First-principles data

Q: What does GAM give for La2AgCu (P4/mmm)?
A: The N(E) within ~0.2 eV of EF is 1.357 states/eV per atom and the mean magnitude of the group velocity on the Fermi surface is 2.689 10⁵ m/s.

Task: estimate the r²SCAN result for Ta2ZrMoC4 (Pmmm).
Answer: formation energy from the elements -0.6 eV atom⁻¹

Q: What does PET-OMAD-S (machine-learned potential) give for AlB2-type YB2 (P6/mmm)?
A: The bulk elastic modulus is 154 GPa.

Task: estimate the PET-MAD-S 1.6 (machine-learned potential) result for MgZn2SSe2 (Immm) (remark: without LO-TO splitting).
Answer: top zone-centre optical mode 260 cm^-1

Task: estimate the r²SCAN+D4 result for tetragonal Ag2CdI4 (I-42m) (+2.4% isotropic strain within the (100) plane).
Answer: calculated band gap 2.2 eV

Q: What does r²SCAN+rVV10 give for Cu3Au-type TiIr3 (at p = 10 GPa)?
A: The N(E) within ~0.2 eV of EF is 0.614 states/eV per atom and the mean magnitude of the group velocity on the Fermi surface is 5.104 10⁵ m/s.

Task: estimate the GGA-PBEsol result for CsGaF4 (P4/mmm).
Answer: θD^el 323.0 K

Task: estimate the rVV10 result for As4O2SeS3 (P1).
Answer: effective mass of electrons 0.34 m0

Q: What does r²SCAN give for AgLaCu (P4/nmm)?
A: The calculated band gap is 0.0 eV.

Task: estimate the PET-OMat-S (machine-learned potential) result for Lu2RuNi3 (R-3m) (remark: without LO-TO splitting).
Answer: top zone-centre optical mode 277 cm^-1

Task: estimate the LDA result for HgPb3STe3 (R3m).
Answer: V/N 38 Å^3/atom

Q: What does r²SCAN give for CaIrCuZn (R3m)?
A: The calculated band gap is 0.0 eV.

Task: estimate the GGA-PBEsol result for HgTe (F-43m).
Answer: V/N 34 Å^3/atom
Measurements on HgTe (F-43m) find a volume of 34.01 Å³/atom (diffraction).

Task: estimate the rMS-RPBEl result for Ag2InBS4 (I-4) (+1% biaxial strain in the (001) plane).
Answer: V/N 21 Å^3/atom

Q: What does HSE06 give for Zn6TiO8 (Fm-3m) (+0.75% uniaxial deformation along [111])?
A: The calculated smallest direct gap is 3.279 eV.

Task: estimate the r²SCAN result for CdBe5S5Se (P3m1).
Answer: frequency of the lowest Γ-point optical mode (negative values denote imaginary frequencies) 47.83 cm^-1, ε∞ (isotropic average) 5.233, directionally averaged long-wavelength refractive index 2.288 and optical anisotropy Δn (ne − no) 0.068